Simulation summary

Q: What does r2SCAN give for MgNbFeAl [F-43m] (on the lattice of MgNbRuAl)?
A: The G<sub>VRH</sub> is 45.46 GPa, the Young's modulus E in the Hill approximation is 115.5 GPa, the elastic constant C<sub>11</sub> is 130.2 GPa, the elastic constant C<sub>12</sub> is 60.74 GPa, the elastic constant C<sub>44</sub> is 54.44 GPa and the maximum local spin moment is 1.825 μ_B.

Q: What does r2SCAN give for HgZn<sub>3</sub>STe<sub>3</sub> [R3m] (remark: doubtful: the gap is so narrow that the bands may be crossed or inverted)?
A: The theoretical band gap is 0.11 eV.

Q: What does WC give for kesterite Cu2ZnSiS4 [I-4]?
A: The G<sub>VRH</sub> is 35.49 GPa, the Young's modulus E in the Hill approximation is 94.80 GPa, the elastic constant C<sub>11</sub> is 126.7 GPa, the elastic constant C<sub>12</sub> is 80.62 GPa and the elastic constant C<sub>13</sub> is 81.16 GPa.

Task: estimate the PET-MAD-S 1.6 (machine-learned potential) result for V<sub>2</sub>MoSe<sub>6</sub> [P1] (P1 order) (remark: doubtful: it includes the strain energy of another functional's geometry).
Answer: formation energy per atom -0.71 eV/atom

Q: What does r2SCAN give for Hg<sub>3</sub>Mg<sub>3</sub>SSe<sub>5</sub> [P3m1]?
A: The elastic constant C<sub>33</sub> is 81.14 GPa, the elastic constant C<sub>44</sub> is 13.38 GPa, the polycrystalline Poisson's ratio ν (Hill average) is 0.363, the speed of sound (longitudinal, polycrystalline) is 3.587 km s⁻¹, the isotropic aggregate V<sub>S</sub> is 1.665 km s⁻¹ and the elastic-constant Debye temperature T<sub>D</sub> is 185.3 K.

Q: What does LDA give for Pb<sub>2</sub>Sn<sub>2</sub>SeS<sub>3</sub> [I4/mmm] (remark: doubtful: it includes the strain energy of another functional's geometry)?
A: The formation energy per atom is -0.52 eV/atom.

Task: estimate the N12 result for RhAgCu5Al [Pmm2].
Answer: electronic density of states near the Fermi level (within about 0.2 eV) 0.390 states/eV per atom

Q: What does SevenNet-0 (machine-learned potential) give for Zn<sub>5</sub>Se<sub>4</sub>Te [R3m]?
A: The elastic constant C<sub>44</sub> is 16.32 GPa, the polycrystalline Poisson's ratio ν (Hill average) is 0.342, the speed of sound (longitudinal, polycrystalline) is 3.922 km s⁻¹, the isotropic aggregate V<sub>S</sub> is 1.921 km s⁻¹ and the elastic-constant Debye temperature T<sub>D</sub> is 220.5 K.

Task: estimate the PET-OMAD-S (machine-learned potential) result for Al<sub>2</sub>TeO<sub>6</sub> [P-31m] (-1.5% biaxial strain in the (11-20) plane).
Answer: volume 9.4 Å³/atom

Task: estimate the r2SCAN result for Cs<sub>2</sub>MgCdP<sub>2</sub> [P-4m2].
Answer: volume 29.6 Å³/atom

Q: What does PBEsol give for RbCrSe<sub>2</sub> [R-3m]?
A: The lowest Γ-point phonon frequency excluding acoustic modes (imaginary reported as negative) is 75.32 cm^-1.

Task: estimate the HSE06 result for CaIn2SiO6 [Cc].
Answer: crystal density 4.972 g/cm³, average nearest-neighbor distance 1.891 Å, unit-cell parameter a 10.76 Å, lattice constant b 9.178 Å, lattice parameter c 5.590 Å and lattice parameter β (conventional cell) 107.7 deg

Q: What does r²SCAN+rVV10 give for rhombohedral moly disulfide?
A: The volume is 18.0 Å³/atom.
In experiments on it, the volume is 17.68 Å³/atom (diffraction).

Q: What does PBEsol give for Ti<sub>2</sub>Co<sub>4</sub>Al<sub>3</sub> [P-3m1]?
A: The elastic constant C<sub>13</sub> is 86.44 GPa, the elastic constant C<sub>33</sub> is 339.9 GPa, the elastic constant C<sub>44</sub> is 46.82 GPa, the maximum local spin moment is 0.461 μ_B, the polycrystalline Poisson's ratio ν (Hill average) is 0.364 and the speed of sound (longitudinal, polycrystalline) is 6.324 km s⁻¹.

Q: What does LDA give for ZrNiAgSi2 [I-4m2]?
A: The formation energy per atom is -0.53 eV/atom.

Task: estimate the SevenNet-l3i5 (machine-learned potential) result for Na<sub>3</sub>SeO<sub>4</sub>F [I4/mcm] (remark: without LO-TO splitting).
Answer: highest phonon wavenumber at q = 0 (without LO–TO splitting) 871 cm^-1